Calculated properties

| compound | space group | method | atomic volume [Å3/atom] | experiment |
|---|---|---|---|---|
| intermetallic TaNbPt6 | Pmm2, no. 25 | PET-OMat-S (machine-learned potential) | 15.9 | - |
| TiTe2 | P63mc | r2SCAN+D3(BJ) | 27.5 | TiTe2 (P-3m1): volume 26.76 Å³/atom (diffraction) |
| potassium cerium selenide (KCeSe4) | P4/nbm, no. 125 | PET-OMat-S (machine-learned potential) | 28.8 | - |
| Zr4IrPt3Ga2Al2 | Imm2 | PBEsol | 16.7 | - |
| Ba2InGa3O8 | R-3m | r2SCAN | 14.0 | - |
| cesium zinc arsenide (CsZnAs) | P-6m2, no. 187 | PET-OMat-S (machine-learned potential) | 32.0 | - |
| intermetallic Co2Ga3Sn | Fmm2, no. 42 | r2SCAN | 15.5 | - |
| intermetallic PtAu4Ag4 | I4/mmm, no. 139 | EAM (force field) | 16.5 | - |
| intermetallic Mo4Ru5Rh3Co4 | Fmm2, no. 42 | PET-OMat-S (machine-learned potential) | 13.4 | - |
| Y6AsBi2Sb3 | C2, no. 5 | PBEsol | 28.3 | - |
| ZnGa2Se2S2 | P-42m, no. 111 | MS1 | 22.7 | - |
| ZrSHCl | R3m, no. 160 | HSE06+D3 | 17.1 | - |
| sinoite (disilicon dinitride oxide) | - | r2SCAN | 11.9 | volume 11.76 Å³/atom (diffraction) |
| Ba2PdPH | P21/m, no. 11 | HSE06 | 25.6 | - |
| MgCdHgS3 | Imm2 | r2SCAN | 24.6 | - |
| La6Ru6Zn2Cd | Immm | PBEsol | 21.2 | - |
| Ta3C2 | R-3c | PET-OMat-S (machine-learned potential) | 12.9 | - |
| Rb2HgGeSe4 | I-4, no. 82 | PBEsol | 31.6 | - |
| Bi7SbS12 | Pm, no. 6 | r2SCAN+D3(BJ) | 24.9 | - |
| intermetallic Y5PtZn4 | P4/mmm, no. 123 | PET-OMAD-S (machine-learned potential) | 21.5 | - |
| IrRuNi6Ge2Si6 | R3, no. 146 | SevenNet-l3i5 (machine-learned potential) | 12.5 | - |
| potassium hexachloromanganate(IV) | Fm-3m, no. 225 | HSE06 | 26.5 | volume 24.92 Å³/atom (diffraction) |
| intermetallic CaCo4In6 | I-42m, no. 121 | SevenNet-l3i5 (machine-learned potential) | 20.0 | - |
| TeSe2 | P-3m1, no. 164 | rev-vdW-DF2 | 27.0 | - |